{"compound": "Nb-Pd compound NbPd2", "space_group": "I4/mmm, no. 139", "method": "r2SCAN", "volume [Å³/atom]": 15.9}
{"compound": "AsPSnZn", "space_group": "I2_12_12_1, no. 24", "method": "PBEsol", "volume [Å³/atom]": 23.6}
{"compound": "monoclinic Ba2BiO6Sb", "system": "+1% uniaxial strain along [100]", "lab value": "unstrained Ba2BiO6Sb (C2/m): volume 15.54 Å³/atom (diffraction)", "method": "r²SCAN+D3(BJ)-ATM+SOC", "volume [Å³/atom]": 15.7}
{"compound": "Zr-Ru-Ni-Al compound ZrRuNiAl", "space_group": "F-43m, no. 216", "method": "PBEsol", "volume [Å³/atom]": 14.6}
{"compound": "ordered BeCd0.5Zn0.5Te2", "space_group": "P3m1, no. 156", "method": "r²SCAN+D3(BJ)", "volume [Å³/atom]": 26.5}
{"compound": "Al3B2As4Sb", "space_group": "R3m", "method": "r2SCAN", "volume [Å³/atom]": 20.4}
{"compound": "Bi3O4Se2Y", "space_group": "Amm2, no. 38", "system": "-1% biaxial strain in the (001) plane", "method": "PET-MAD-S 1.6 (machine-learned potential)", "volume [Å³/atom]": 18.1}
{"compound": "Ti2TaAl3", "space_group": "Cmmm", "method": "HSE06", "volume [Å³/atom]": 16.1}
{"compound": "yttrium hafnium nitride Y2HfN", "space_group": "Immm, no. 71", "method": "PBEsol", "volume [Å³/atom]": 21.3}
{"compound": "titanium gold telluride Ti6AuTe2", "space_group": "P-62m, no. 189", "method": "SCAN", "volume [Å³/atom]": 18.1}
{"compound": "Ag2CdS2Se2Si", "space_group": "Pc, no. 7", "method": "PET-OMat-S (machine-learned potential)", "volume [Å³/atom]": 24.6}
{"compound": "ZrFe4Au", "space_group": "F-43m", "method": "HISS", "volume [Å³/atom]": 14.9}
{"compound": "ordered Sn0.5Ge0.25Si0.25", "space_group": "Pmm2, no. 25", "method": "HSE06", "volume [Å³/atom]": 27.8}
{"compound": "HfS6Se4Sn4", "space_group": "P3m1, no. 156", "system": "+0.75% biaxial strain in the (0001) plane", "method": "PET-OMat-S+D3(BJ) (machine-learned potential)", "volume [Å³/atom]": 23.7}
{"compound": "Rb2I2BrCl", "space_group": "P-1", "system": "2 + 2 superlattice", "method": "r2SCAN", "volume [Å³/atom]": 43.6}
{"compound": "Sr2ThLi2S5", "space_group": "C2/m", "method": "r2SCAN", "volume [Å³/atom]": 23.3}
{"compound": "ordered Sc0.5Al0.5N", "space_group": "P4/mmm, no. 123", "method": "LDA", "volume [Å³/atom]": 9.7}
{"compound": "Mg2ZrTiN4", "space_group": "P2/m", "method": "HSE06", "volume [Å³/atom]": 10.5}
{"compound": "Al2CO (aluminum monoxycarbide)", "space_group": "I-42d, no. 122", "system": "+1% uniaxial strain along [100]", "method": "r2SCAN", "volume [Å³/atom]": 11.2}
{"compound": "Ag-Pd-Sn compound AgPdSn2", "space_group": "P4/mmm, no. 123", "method": "HSE06", "volume [Å³/atom]": 20.4}
{"compound": "Nb-V-Au compound Nb3VAu4", "space_group": "I4/mmm, no. 139", "method": "r2SCAN", "volume [Å³/atom]": 17.0}
{"compound": "Ca-Zn-Ni compound Ca2ZnNi2", "space_group": "Immm, no. 71", "system": "+1.6% biaxial strain in the (100) plane", "method": "OFR2", "volume [Å³/atom]": 18.8}
{"compound": "Ca-La-Lu compound Ca2LaLu", "space_group": "P4mm, no. 99", "method": "HISS", "volume [Å³/atom]": 40.1}
{"compound": "Mn-Co-Ga compound MnCo4Ga3", "space_group": "R-3m, no. 166", "system": "-1.2% biaxial strain in the (0001) plane", "method": "HISS", "remark": "doubtful", "volume [Å³/atom]": 13.6}